| compound | space group | system | method | result | experiment |
|---|---|---|---|---|---|
| RbAu2SbSe4 | I222 | at 1.5 GPa | HSE06 | calculated Eg^dir 1.423 eV | - |
| AlP | P42/mnm | +1.5% biaxial strain in the (100) plane | evGW@r²SCAN | calculated Eg^dir 2.769 eV | unstrained AlP (F-43m): smallest direct gap 3.62 eV (experimental value from Madelung's handbook) |
| Al₃AsBP₃ | #6 | - | GW (G0W0@HSE06) | calculated Eg^dir 1.736 eV | - |
| Li2O | Pnma | - | HSE06 | calculated Eg^dir 7.523 eV | - |
| AlCd₂NaS₄ | #121 | on the lattice of NaMg2AlS4 | HSE06 | calculated Eg^dir 3.344 eV | - |
| ClISr | #156 | - | HSE06 | calculated Eg^dir 5.197 eV | - |
| K3Sc3Se2STe3 | Cm | +1.6% uniaxial strain along [100] | HISS | calculated Eg^dir 2.707 eV | - |
| CdHgSTe | R3m | -3.6% biaxial strain in the (10-10) plane, other dimensions held | HISS | calculated Eg^dir 0.190 eV; strain-induced change in total energy 30.97 meV per atom; avg. in-plane stress (+ = tension) -4.958 GPa | - |
| Br₂IIn | #194 | - | HISS | calculated Eg^dir 2.631 eV; reciprocal of the direction-averaged inverse hole effective mass 1.286 m₀ | - |
| ordered AlP₀.₂₅As₀.₅Sb₀.₂₅ | #121 | +3% uniaxial strain along [100] | SCAN | calculated Eg^dir 1.353 eV | - |
| chalcopyrite As₂CdGe | - | -3% uniaxial strain along [110] | r2SCAN | calculated Eg^dir 0.228 eV | unstrained As2CdGe (I-42d): band gap 0.57 eV |
| ordered HgBeS₀.₅Se₁.₅ | #156 | - | evGW@r²SCAN | calculated Eg^dir 0.872 eV | - |